Computed values

At the TPSS level, NiAs-type SnCu shows a density of states within about 0.2 eV of the Fermi level of 0.330 states/eV per atom and a mean Fermi velocity of 11.72 10⁵ m/s.
According to PET-MAD-S 1.6 (machine-learned potential), BaCuInSn2 (Imm2, No. 44) has a bulk modulus of 51 GPa.
At the HSE03 level, YB (Cmcm, No. 63) shows a theoretical band gap of 0.0 eV.
According to PET-MAD-S 1.6+D3(BJ) (machine-learned potential), Sr3CaZn2N3Cl3 (Cm, No. 8) has an energy of formation of -1.4 eV per atom.
At the r2SCAN level, Li2CaMgBr4Cl2 (P1, No. 1) (+2% [010] uniaxial strain) (remark: without LO-TO splitting) shows a top optical phonon of 289 cm⁻¹.
According to r²SCAN+rVV10, ordered CdS0.5Te0.5 (R-3m, No. 166) (at 2 GPa) has a theoretical band gap of 0.0 eV.
At the r²SCANh level, Cu2MnTiS2Se2 (Fmm2, No. 42) (remark: not the ground state) shows a volume of 21 Å³ per atom.
At the mBEEF level, rutile-type iridium(IV) oxide shows a volume of 11 Å³ per atom. When IrO2 (P42/mnm) is measured, the volume is 10.68 Å³/atom (diffraction).